With DFT (PBEsol), we obtain for Ti6Si2BC [C2/m] a DOS near E_F (about ±0.2 eV) of 0.653 states/eV per atom.

Experiment gives unstrained Sr3SiO (Pnma) a volume of 25.54 Å³/atom (diffraction). Calculations on orthorhombic inverse perovskite Sr3SiO (+2.4% (001) biaxial strain) with DFT (PBEsol) yield an atomic volume of 25.7 Å³/atom.

With MACE-MPA-0 (machine-learned potential), we obtain for alpha-Sr2VO4 (-1.5% (100) biaxial strain) an E_strained − E_unstrained of 3.557 meV atom⁻¹ and a mean in-plane stress (negative in compression) of -2.809 GPa.

With DFT (PBEsol), we obtain for Zn4HgSeTe4 [P1] (+0.8% (001) biaxial strain) a hole eff. mass (directional harmonic avg.) of 0.128 mₑ, an E_strained − E_unstrained of 0.781 meV atom⁻¹ and a mean in-plane stress (negative in compression) of 0.609 GPa.